{"formula": "orthorhombic rhodium sulfide (Rh2S3)", "sg": "Pbcn, No. 60", "lab value": "volume = 15.54 Å³/atom (diffraction)", "xc": "OFR2", "volume [Å³ per atom]": 15.6}
{"formula": "monoclinic tantalum chloride (TaCl3)", "sg": "C2/m, No. 12", "lab value": "TaCl3 (Fd-3m): volume = 41.17 Å³/atom (diffraction)", "xc": "MACE-MPA-0 (a learned potential that was trained on PBE), at its own relaxed structure and not DFT's", "volume [Å³ per atom]": 24.1}
{"formula": "orthorhombic FeSi2", "lab value": "volume = 12.54 Å³/atom (diffraction)", "xc": "LDA", "volume [Å³ per atom]": 11.9}
{"formula": "orthorhombic EuCdGeS4", "sg": "Ama2, No. 40", "xc": "BLYP", "volume [Å³ per atom]": 26.4}
{"formula": "Fe2P-type Pt2Ge", "xc": "BEEF-vdW", "volume [Å³ per atom]": 16.1}
{"formula": "orthorhombic NaNO2", "sg": "Imm2, No. 44", "lab value": "volume = 13.00 Å³/atom (30 K, diffraction)", "xc": "HSEsol", "volume [Å³ per atom]": 12.9}
{"formula": "monoclinic NaAsS2", "sg": "P21/c, No. 14", "lab value": "volume = 23.13 Å³/atom (diffraction)", "xc": "B3LYP", "remark": "it relaxed far from the starting structure", "volume [Å³ per atom]": 25.9}
{"formula": "orthorhombic cesium cerium cadmium selenide (CsCeCdSe3)", "sg": "Cmcm, No. 63", "lab value": "volume = 32.91 Å³/atom (153 K, diffraction)", "xc": "PBE", "volume [Å³ per atom]": 34.9}
{"formula": "orthorhombic lanthanum zirconium sulfide (La2ZrS5)", "sg": "Pnma, No. 62", "lab value": "volume = 21.71 Å³/atom (100 K, diffraction)", "xc": "LDA", "volume [Å³ per atom]": 20.6}
{"formula": "monoclinic Rb3Nb2AsSe11", "sg": "Cc, No. 9", "lab value": "volume = 29.12 Å³/atom (diffraction)", "xc": "PBEsol", "volume [Å³ per atom]": 28.7}
{"formula": "SiS2-type BeCl2", "lab value": "volume = 22.58 Å³/atom (diffraction)", "xc": "vdW-DF3-opt2", "volume [Å³ per atom]": 21.3}
{"formula": "TiMn2 Laves phase", "lab value": "volume = 13.38 Å³/atom (diffraction)", "xc": "r2SCAN+rVV10", "volume [Å³ per atom]": 13.9}